DFT results

* bismuthinite (Bi2S3) [Pnma], -1% uniaxial strain along [001]: rev-vdW-DF2 electron effective mass m* 0.52 m₀ [lab value: Bi2S3 (Pnma): electron mass 0.76 m_e (polycrystal, 3.4e+19 carriers per cm³, 295 K)]
* KScIn2Br6 [R3]: GGA-PBEsol (remark: doubtful) electron effective mass m* 2.66 m₀
* BaSiO3 [R-3m], -1.5% biaxial strain in the (0001) plane: TM electron effective mass m* 0.43 m₀
* C10H10Cl2CdN6O2 [P-1]: r²SCAN+D3(BJ) (remark: doubtful) electron effective mass m* 4.38 m₀
* V2WO8 [Cmm2], biaxial ε∥ = -0.5%, (001) plane: r²SCAN electron effective mass m* 0.83 m₀
* PbBi2O4 [C2/m]: HSE (remark: doubtful) electron effective mass m* 0.59 m₀
* KFeF6 [R-3]: r²SCAN (remark: doubtful) electron effective mass m* 6.32 m₀
* C5RuSe5 [C2/c]: GGA-PBEsol electron effective mass m* 3.08 m₀
* MgHgZn2Te4 [Ama2]: r²SCAN-L electron effective mass m* 0.10 m₀
* RbCdSbCl6 [P312]: r²SCAN (remark: doubtful) electron effective mass m* 1.27 m₀
* Mg4SSe3 [Amm2], +3.6% biaxial strain in the (001) plane: GGA-PBEsol electron effective mass m* 0.20 m₀
* K2NaUBr6 [Fm-3m]: r²SCAN electron effective mass m* 0.42 m₀
* ZnSc2SnO6 [R3], keeping the ZnIn2SnO6 lattice: LDA electron effective mass m* 0.42 m₀
* Y6WO12 [R-3], -1% uniaxial strain along [0001]: GGA-PBEsol (remark: doubtful) electron effective mass m* 5.40 m₀
* YScTa2O8 [I-4], keeping the YLuTa2O8 lattice: GGA-PBEsol electron effective mass m* 2.87 m₀
* SrMg2Sb2O8 [R-3], biaxial ε∥ = +2.25%, (0001) plane: GGA-PBEsol electron effective mass m* 0.32 m₀
* PbGe3SSe3 [Cm]: BLYP electron effective mass m* 0.34 m₀
* C32H30O8S2 [P-1], under 0.5 GPa pressure: v2-sregTM (remark: doubtful: the result may have an error that comes from the set-up or the analysis) electron effective mass m* 4.11 m₀
* Mg4Zn3O7 [R3m], biaxially strained by -4.5% in the (11-20) plane, cell otherwise fixed: GGA-PBEsol electron effective mass m* 0.37 m₀
* rhombohedral dibismuth tritelluride, uniaxial strain ∥ [0001]: +2.4%: r²SCAN+D3(BJ) electron effective mass m* 0.13 m₀ [lab value: unstrained Bi2Te3 (tetradymite, R-3m): electron mass 0.58 m_e (density-of-states)]
* Cu6TaVTe8 [P-4m2], biaxial ε∥ = +1%, (110) plane: GGA-PBEsol electron effective mass m* 1.11 m₀
* monoclinic magnesium wolframate, uniaxial strain ∥ [010]: -1%: r²SCAN electron effective mass m* 2.53 m₀
* gallium sesquiselenide [P6_1], keeping the Ga2S3 lattice: r²SCAN electron effective mass m* 0.25 m₀
* Au2SiO3 [P2_1/m]: rev-vdW-DF2 electron effective mass m* 1.07 m₀
* KSbCl4 [C2/m]: HSE06+D3(BJ) (remark: doubtful) electron effective mass m* 0.75 m₀
* titanite-type CaGe2O5 [C2/c], under 8 GPa pressure: GGA-PBEsol electron effective mass m* 0.35 m₀
* C9H3Cl2NO2S [C2/c], under 1.5 GPa pressure: r²SCAN+D3(BJ) electron effective mass m* 3.07 m₀
* C13H6F3I2N [P2_12_12_1]: rVV10 electron effective mass m* 4.29 m₀
* C22H10Cl4N2 [P-1], under 2 GPa pressure: HSE06+D3(BJ) electron effective mass m* 1.50 m₀
* elpasolite Cs2NaYbF6: HSE electron effective mass m* 0.45 m₀
* NaCdI3 [R-3], biaxial ε∥ = +2%, (0001) plane: PBEsol+D3(BJ) electron effective mass m* 0.26 m₀
* CH3GeNO [Pnma]: rVV10 electron effective mass m* 1.11 m₀